Computed values

According to PBE, Nb₃VC₂N₂(112̄0) surface (space group P6̄m2) (3.6 Å film) has a surface energy per unit area of 1.71 J m-2. At the PBEsol level, Be2Al3GaO8 (space group Pm) shows a calculated E_gap of 3.66 eV. According to HSE06@PBE, tin disulfide(110) surface (space group I4̄2d) (8.1 Å film) has a calculated E_gap of 2.70 eV. In the lab, bulk SnS2 (2H polytype, hexagonal layered, P-3m1) shows a band gap of 2.25 eV (single crystal, 300 K, FTIR optical absorption). At the rSCAN level, SnGe₂Si₅C₄ (space group Pm) (remark: doubtful: it includes the strain energy of another functional's geometry) shows an E_form of 0.61 eV/atom. At the rVV10 level, CrOCl (space group Pmmn) shows a net magnetization of 1.00 μB per atom. According to PBEsol, substitutional N on the O site (NO) (site 6 of 8) in silica (space group P1) (1 in 16) has an energy of substitution of 5.26 eV. According to MACE-MPA-0 (machine-learned potential), a neutral vacant Al site (VAl) in Al₂Ni (space group P3̄m1) (27-atom cell, Ni-rich) has an E_form of 0.90 eV. At the PBE+D4 level, K₅Ba₂Sb₃ (space group I4/mmm) shows a reciprocal of the direction-averaged inverse hole effective mass of 0.541 m_e and a max. Γ phonon freq. (computed cell) of 128.9 cm^-1. At the MACE-MPA-0 (machine-learned potential) level, Ti₂MoSi₆(001) surface (space group C222) (19.6 Å film) shows a surface energy per unit area of 1.71 J m-2. According to PBEsol+D3, a (110) film of Si2N2O (about 14 Å thick, with As for the outermost N) has an electron affinity χ of 4.54 eV. According to LDA, the (010) surface of Pd2Pt4Ge3 (space group Amm2) (5.8 Å film) has a mean NN distance of 2.470 Å, a separation of the film's two opposite outermost atomic planes of 4.078 Å and a shortest interatomic distance d_min of 2.461 Å. According to r²SCAN+D3(BJ), a two-dimensional crystal of Sn₃ZnO₄ (space group Pmm2) (1 layer) has a calculated E_gap of 2.93 eV. At the PBE+D4 level, InGaPAs(112̄0) surface (space group P3m1) (6.1 Å film) shows a calculated direct gap Eg,dir of 1.217 eV. According to PBEsol, GaInAsSb(112̄0) surface (space group P3m1) (4.3 Å film) has a mean NN distance of 2.508 Å, a separation of the film's two opposite outermost atomic planes of 2.765 Å and a shortest interatomic distance d_min of 2.425 Å. According to PBE+D3(BJ), the (110) surface of chalcopyrite AgGaS2 (space group I-42d) (10.0 Å film) has an electron affinity χ of 4.23 eV. At the PW91 level, substitutional Ag on the Pd site (AgPd) in Sr₂Pd₂In (space group C2/c) (25% Ag) shows a density of states within about 0.4 eV of the Fermi energy of 0.521 states/eV per atom. At the MACE-MPA-0 (machine-learned potential) level, a neutral Al-on-P antisite (site 3 of 3) in Ga4Al2P3As3 (space group P3m1) (36-atom cell, from the pure elements) shows an E_form of 2.09 eV. At the PET-OMAD-S (machine-learned potential) level, ordered HgS₀.₅Se₀.₅(010) surface (space group Cm) (6.4 Å film) shows a surface energy per unit area of 0.18 J m-2. According to SevenNet-0+D3(BJ) (machine-learned potential), a two-dimensional crystal of ordered WS₁.₅Se₀.₅ (space group Pmc2₁) (1 layer) has an energy of cleavage of 0.51 J m-2. At the PBE level, Hf₂TaNbC₄ (space group C2/m) shows an a-axis lattice constant of 10.72 Å, a lattice parameter b of 3.220 Å, a lattice constant c of 5.580 Å, a volumetric mass density of 11.89 g cm⁻³, a mean NN distance of 2.263 Å and a lattice parameter β (conventional cell) of 100.0 °. At the LDA level, Al₂SiO₅ (space group Cmcm) shows a calculated E_gap of 5.90 eV. Experimentally, Al2SiO5 (Pnma) has a band gap of 9.1 eV (single crystal, XPS valence edge plus core-level electron energy loss onset). At the PW91 level, a neutral In-on-Ga antisite (InGa) (site 2 of 2) in InGa₅As₆ (space group P31m) (36-atom cell, from the pure elements) (remark: doubtful: it includes the strain energy of another functional's geometry) shows an E_form of 0.69 eV. At the PBE level, ordered Sn₀.₅Ge₀.₅(0001) surface (space group R3̄m) (7.2 Å film, hydrogen-capped) (remark: doubtful: the gap is so narrow that the bands may be crossed or inverted) shows a calculated E_gap of 0.04 eV. According to PBE, Nb3B2 (space group P4/mbm) has an atomic volume of 12.7 Å³/atom. At the LDA level, ordered GeS₀.₅Te₀.₅(010) surface (space group Cm) (8.1 Å film) (remark: doubtful: it includes the strain energy of another functional's geometry) shows a surface energy per unit area of 0.43 J m-2. According to r2SCAN, Al substituting for Ir in TiIrO4 (space group Cmmm) (1 in 4) has an energy of substitution of -5.99 eV. At the PET-OMat-S (machine-learned potential) level, ordered In₀.₈Al₀.₂As (space group Cm) shows an E_form of -0.28 eV/atom. At the r2SCAN level, substitutional Mg on the Ag site (MgAg) in NaAgSc₂Te₂Se₂ (space group P4/mmm) (1 in 4) shows a density of states within about 0.4 eV of the Fermi energy of 0.220 states/eV per atom. At the PBEsol level, AlRu (space group R3̄m) shows a density of states within about 0.4 eV of the Fermi energy of 0.725 states/eV per atom, a ħω_p (directional average) of 7.833 eV, an in-plane Drude plasma frequency of 7.840 eV, a c-axis unscreened plasma energy of 7.819 eV, a mean ρ0 × λ over crystal directions of 5.576 10⁻¹⁶ Ω m² and an in-plane ρ0 × λ (⊥ c) of 5.556 10⁻¹⁶ Ω m². According to PBE, NiCuAl(112̄0) surface (space group P3m1) (4.0 Å film) has a mean NN distance of 2.433 Å, a separation of the film's two opposite outermost atomic planes of 2.939 Å and a shortest interatomic distance d_min of 2.373 Å. According to PBE, HfTiO4 (space group P-421m) has an a-axis lattice constant of 4.755 Å and a lattice constant c of 6.201 Å. According to PBE+D3(BJ), a neutral vacant Se site (VSe) (site 6 of 8) in ordered Ga₀.₆₂₅Al₀.₃₇₅Se (space group P3m1) (48-atom cell, from the pure elements) has an E_form of 2.82 eV.